PBEsol predicts that SnHgCuAgTe4 [I-4] (under an applied pressure of 4 GPa) has a cell volume per atom of 29 Å³/atom.
r2SCAN gives Sr2RbO6I [R-3] a cell volume per atom of 17 Å³/atom.
r2SCAN gives Zn4BeSe2Te3 [Cm] (under an applied pressure of 3 GPa) a cell volume per atom of 24 Å³/atom.
HSE03 predicts that Ge4SSeTe2 [R3m] has a cell volume per atom of 25 Å³/atom.
r2SCAN gives Al2GaN3 [Imm2] (under an applied pressure of 6 GPa) a cell volume per atom of 10 Å³/atom.
PET-OMat-S (machine-learned potential) gives Tl3Pd2 [P-3m1] a cell volume per atom of 23 Å³/atom.
PBEsol gives Ba2Cl5 [Ibam] a cell volume per atom of 27 Å³/atom.
MACE-MPA-0 (machine-learned potential) gives Ni2ZrSi2 [I4/mmm] a cell volume per atom of 14 Å³/atom. Experimentally, it has a volume of 13.61 Å³/atom (diffraction).
r2SCAN gives InScYN3 [P3m1] (ε_biax = -2.25% in the (10-10) plane) a cell volume per atom of 13 Å³/atom.
LDA predicts that HgYCsF6 [P312] (+1% axial strain in the [0001] direction) has a cell volume per atom of 20 Å³/atom.
PBEsol predicts that AlB2-type CaSi2 [P6/mmm] (at 2.5 GPa) has a cell volume per atom of 19 Å³/atom. In the lab, CaSi2 (P-3m1) at ambient pressure shows a volume of 22.25 Å³/atom (diffraction).
PET-OMat-S (machine-learned potential) gives Ti4C3 [R3m] a cell volume per atom of 12 Å³/atom.
BEEF-vdW gives Ga2SeS2 [Imm2] a cell volume per atom of 24 Å³/atom.
r²SCAN+SOC predicts that SnGa2Sr3Ge [Imm2] has a cell volume per atom of 29 Å³/atom.
r2SCAN predicts that Cu4TiAgPt4 [Pmmm] has a cell volume per atom of 14 Å³/atom.
r2SCAN gives HfSnO4 [Cmmm] a cell volume per atom of 12 Å³/atom.
HSE06+D3(BJ) predicts that Ga2S3 [Cmc2_1] has a cell volume per atom of 19 Å³/atom. When Ga2S3 (Cc) is measured, the volume is 21.34 Å³/atom (294 K, diffraction).
r²SCAN+D3(BJ) predicts that Ga2In3P2Sb3 [C2] (ε_biax = -1.6% in the (010) plane) has a cell volume per atom of 28 Å³/atom.
PBEsol gives Ga2AgCuPt4 [Cmmm] a cell volume per atom of 14 Å³/atom.
PBEsol gives Cu2CoCaO4 [P4/mmm] a cell volume per atom of 12 Å³/atom.
revTPSS gives MoV3Ta2 [R-3m] a cell volume per atom of 15 Å³/atom.
r²SCAN+D3(BJ) predicts that Mg2HfS3O [Cm] has a cell volume per atom of 20 Å³/atom.
optPBE-vdW gives Kr [Pm-3n] (under an applied pressure of 3 GPa) a cell volume per atom of 36 Å³/atom.
MACE-MPA-0 (machine-learned potential) predicts that SnMgPbTe3 [Imm2] has a cell volume per atom of 32 Å³/atom.